Calculated properties

Calculations on ZrTaW4N6 (#156) (+1.5% biaxial strain in the (0001) plane) with r²SCAN yield an electronic density of states near the Fermi level (within about 0.4 eV) of 0.431 states/eV per atom. Calculations on P-AuBr (-4.5% uniaxial strain along [100]) with MACE-MPA-0+D3(BJ) (machine-learned potential) yield an average volume per atom of 27 A^3/atom. Experimentally, unstrained AuBr (P42/ncm) has a volume of 28.02 Å³/atom (diffraction).